Computed values

formula	space group	case	functional	remark	theoretical band gap Eg [eV]	measured
rhombohedral Te2Se	R3m	(0001) in-plane biaxial strain of +2.4%, no out-of-plane cell relaxation	mTASK	-	0.75	-
Li3RhO4	Cmmm	+1% biaxial strain in the (010) plane	HSE06	-	2.17	-
Ta5NbC3	Cm	-	mBEEF	-	0.00	-
Mg2H2O3	P-3m1	-3% uniaxial strain along [11-20], other dimensions held	DD-r2SCANH	-	8.25	-
trigonal Sn2Ta2S7Se	P3m1	-	HSE06+D3(BJ)	-	0.00	-
Al5P2Sb3	C2	-	HSE06	-	1.73	-
TaAu3	P4/nmm	-	HSE06	-	0.00	-
delafossite AgInO2	R-3m	+2% uniaxial strain along [11-20], other dimensions held	r2SCANh	-	1.42	unstrained AgInO2 (R-3m): optical gap 1.9 eV (optical onset)
hexagonal Al3RhIr2Mg3	P-62m	-	HSE06	-	0.00	-
GeSb2S4	R-3m	-3% biaxial strain in the (0001) plane	HSE06	-	0.69	-
ZrTiSe4	P2/m	-	HSE06	doubtful	0.50	-
Mo4C	I41/amd	-	LDA	-	0.00	-
orthorhombic AlRuW2	Cmmm	-	HSE06	-	0.00	-
rhombohedral Ga3B2As5	R3m	-	HISS+SOC	-	0.94	-
rhombohedral Ag3AsO4 (trisilver arsenate)	R3c	-	RS-DDH	-	1.80	Ag3AsO4 (P-43n): band gap 1.6 eV (powder)
tetragonal Al2CuNi3	P4/mmm	-	r2SCAN	-	0.00	-
rhombohedral MgGeN2 (magnesium germanium nitride)	R3m	(10-10)-plane biaxial strain: +1%	optB88-vdW	-	0.17	MgGeN2 (Pna21): band gap 4.28 eV (film, optical transmittance)
tetragonal Rh2TaMg	I4/mmm	-	HSE06	-	0.00	-
trigonal Ti3S5Te	P31m	-	LDA	-	0.00	-
stannite-type CdCu2GeTe4	-	at a pressure of 1 GPa	r2SCAN+rVV10	-	0.18	-
rhombohedral ordered Ge3.5Si2.5C	R3m	-	HISS	-	0.00	-
tetragonal InCo2Zn	P4/mmm	-	HSE06	-	0.00	-
Mn5HgS2Te4	P3m1	on the lattice of Cd5HgS2Te4	PBEsol	-	0.00	-
trigonal Ge3Si2C	P3m1	(11-20)-plane biaxial strain: +1.6%	r2SCAN	-	0.00	-
tetragonal AgB	I4/mmm	-	HSE06	-	0.00	-
alpha-platinic oxide	P63mc	(0001)-plane biaxial strain: -2%	GW (G₀W₀@r2SCAN)	-	3.07	PtO2 (P-3m1): band gap 1.3 eV (film, optical)
In3PAs2	P3m1	-	HSE06	-	0.64	In3PAs2 (alloy, F-43m): band gap 0.7 eV (0 K, transmission edge and photoluminescence)
monoclinic WYO4	C2/c	-	HSE06	doubtful: a missing or small moment may come from starting with too little spin, or none	0.00	-
tetragonal ZnNi3	P4/mmm	-	PBEsol+DMFT	-	0.00	-
rhombohedral AlMgPSe	R3m	-	HSE06	-	3.01	-
SrAsH	R3m	-	GLLB-SC	-	1.86	-
orthorhombic AlNbO4 (aluminum orthoniobate)	Pnc2	uniaxial strain ∥ [100]: +1.6%	TM	-	3.12	-